DFT results

At the r2SCAN meta-GGA level, an Ag_Hg center (site 1 of 3) in Cd3Hg3Se2Te4 (space group P1) (1 out of 6) shows a ΔE_sub of 0.55 eV. According to r2SCAN meta-GGA, a Cl_O center (next to 1 Fe and 2 Sb) in FeSbO4 (ferric antimonate) (space group Cmmm) (1 out of 16) (remark: doubtful) has a net spin magnetic moment per cell of 0.079 μ_B and a max. atomic spin moment ms of 3.880 μ_B. According to r2SCAN meta-GGA, the (110) surface plane of IrNiGeSi (space group Pmm2) (4.5 Å slab) has an E_surf of 1.09 J/m^2. At the optB88-vdW level, NbV3Se8 (space group C2/m) (remark: doubtful: it includes the strain energy of another functional's geometry) shows an E_f of -0.66 eV per atom. At the DFT-LDA level, a (110)-cut slab of ZnGeAs2 (zinc germanium diarsenide) (around 8 Å in thickness) shows an ionisation energy of 5.09 eV. According to WC, a Pb_In center in LaPtIn (space group P-62m) (11.1% Pb substitution) has a D(E) averaged from about 0.4 eV below to about 0.4 eV above EF of 0.605 states/eV per atom. According to DFT-LDA, an Ag_Zn center in Li4Zn4AsP3 (space group P-43m) (1 out of 8) has a lattice constant a of 5.673 Å, an average distance from the dopant site to its 10 nearest neighbors of 2.682 Å and a change in cell volume per atom of 0.934 %. According to SevenNet-0 (machine-learned potential), a Zn_Al center in AlTaO4 (aluminum orthotantalate) (space group Cmmm) (1 out of 4) has a ΔE_sub of 5.41 eV. According to HSE06@PBE, a two-dimensional crystal of MoSeTe (space group P-3m1) (1-layer) (remark: doubtful) has a conduction band minimum below the vacuum level of 3.78 eV. According to DFT (PBEsol), ordered Zr0.5Ti0.5Si (space group Pmn21) has a lattice constant a of 3.702 Å, a b of 6.697 Å and a c lattice constant of 5.139 Å. According to r2SCAN meta-GGA, an In_Ta center in W2CTa (space group R-3m) (1 out of 7) has a lattice constant a of 3.036 Å, a c lattice constant of 21.13 Å, an average distance from the dopant site to its 12 nearest neighbors of 2.980 Å and a change in cell volume per atom of 0.100 %. At the PBE+D3(BJ) level, Bi5SbSeTe8 (space group Cm) (remark: doubtful: the gap is so narrow that the bands may be crossed or inverted) shows a computed minimum direct energy gap of 0.141 eV. At the r2SCAN+rVV10 level, a two-dimensional crystal of AlCl3 (aluminium trichloride) (space group C2/m) (number of layers: 5) shows an ionisation energy of 8.13 eV. According to DFT (PBE), O substituting for N (site 4 of 4) in Ta3Mo3N4 (space group P4mm) (25% O) has a D(E) averaged from about 0.4 eV below to about 0.4 eV above EF of 0.346 states/eV per atom. At the HSE06@PBE level, a (11-20) film of B2NP (about 7 Å thick (on the ordered crystal's own axes)) shows a computed minimum direct energy gap of 1.749 eV. According to HSE06@PBE, the (001) surface plane of AgReO4 (silver(I) perrhenate) (space group I41/a) (11.3 Å slab) has an ionisation energy of 8.44 eV. According to r2SCAN meta-GGA, the (11-20) surface plane of Cs4PBr (space group R-3m) (15.6 Å slab) has a conduction band minimum below the vacuum level of 1.59 eV. According to DFT (PBEsol), a neutral V_Mg center in a sheet of ordered Mg0.5Cd0.5Cl2 (24-atom host supercell) has a thickness between the outermost atoms of 3.003 Å, a mean outward displacement of first-shell atoms from the defect site of 0.152 Å and a maximum displacement of a host atom from its unrelaxed position of 0.207 Å. At the PET-OMat-S (machine-learned potential) level, the (110) surface plane of LuNiZnIn (space group F-43m) (6.9 Å slab) shows an E_surf of 0.94 J/m^2. According to DFT (PBEsol), a two-dimensional crystal of Hf2Sn2SeS3Te4 has an E_f of -0.63 eV per atom. At the DFT (PBEsol) level, the (100) surface plane of SrLaGaO4 (strontium lanthanum gallate) (space group I4mm) (7.7 Å slab) shows a conduction band minimum below the vacuum level of 1.81 eV. According to DFT (PBE), the (11-20) surface plane of ordered Hf0.5Zr0.5N (space group P-6m2) (6.3 Å slab) (remark: doubtful: it includes the strain energy of another functional's geometry) has an E_surf of 2.50 J/m^2. According to r2SCAN+SOC, the (110) surface plane of LaB5C (space group P4mm) (11.8 Å slab) has a vacuum work function of 4.50 eV. At the r2SCAN meta-GGA level, Pb3Sn2Se3S2 (space group Cm) shows a me* of 0.14 m_e. According to PBE0@PBE, the (110) surface plane of Na2HgO2 (space group I4/mmm) (9.8 Å slab) has a computed minimum direct energy gap of 4.236 eV. At the r2SCAN meta-GGA level, CuS2 (copper disulphide) (space group Pa-3) shows an average volume per atom of 16.1 Å³/atom. Experimentally, it has a volume of 16.17 Å³/atom (diffraction). At the vdW-DF-C09 level, a Zr_La center in LaAu (space group Cmcm) (1 out of 12) shows a D(E) averaged from about 0.4 eV below to about 0.4 eV above EF of 0.871 states/eV per atom. At the DFT (PBEsol) level, an Al_Si center (site 3 of 3) in TaSiC2 (space group P3m1) (1 out of 9) shows a lattice constant a of 3.242 Å, a c lattice constant of 16.17 Å, an average distance from the dopant site to its 4 nearest neighbors of 2.045 Å and a change in cell volume per atom of 0.835 %. According to DFT-LDA, a Si_Ga center in Cu2InGaO4 (space group P-3m1) (1 out of 4) (remark: doubtful: it includes the strain energy of another functional's geometry) has a ΔE_sub of -0.44 eV. At the RPBE level, a Pb_In center (site 2 of 3) in In3GaP2As2 (space group P1) (1 out of 12) shows a computed HOMO-LUMO energy gap ΔEHL of 0.000 eV. According to DFT (PBE), Se substituting for S in wurtzite ZnS (space group P63mc) (1 in 18) has a lattice constant a of 3.854 Å, a c lattice constant of 6.320 Å, an average distance from the dopant site to its 4 nearest neighbors of 2.448 Å and a change in cell volume per atom of 0.870 %. At the MACE-MPA-0 (machine-learned potential) level, cubic perovskite lead metastannate shows an incompressibility of 148 GPa.